Dy6O12Sb (space group R-3)
functional: r2SCAN meta-GGA
atomic volume: 13.5 Å^3/atom

Cu4SrZn2 (space group Pnma)
functional: r2SCAN meta-GGA
atomic volume: 15.7 Å^3/atom

Sm2O3 (space group Ia-3)
functional: r2SCAN meta-GGA
atomic volume: 16.3 Å^3/atom
expt.: volume = 16.25 Å³/atom (diffraction)

F3KOTi (space group Ama2)
functional: r2SCANh
atomic volume: 15.0 Å^3/atom

C2TaW (space group P4/mmm)
functional: r2SCAN meta-GGA
atomic volume: 10.7 Å^3/atom

Be2NO3P (space group P21/m)
functional: r2SCAN meta-GGA
atomic volume: 8.8 Å^3/atom

C8Ta3Ti7 (space group Pm)
functional: DFT (PBEsol)
atomic volume: 11.1 Å^3/atom

AsB2O6Rb (space group Pna21)
functional: r2SCAN meta-GGA
atomic volume: 14.3 Å^3/atom

Ag2F7NO (space group P21)
functional: r2SCAN+rVV10
atomic volume: 13.2 Å^3/atom

Sr8TiSb (space group P4/nmm)
functional: r2SCAN meta-GGA
atomic volume: 48.7 Å^3/atom

AsFLa (space group Cmce)
functional: r2SCAN meta-GGA
atomic volume: 21.8 Å^3/atom

GaAl3Se4 (space group P3m1)
functional: HSEsol
atomic volume: 25.2 Å^3/atom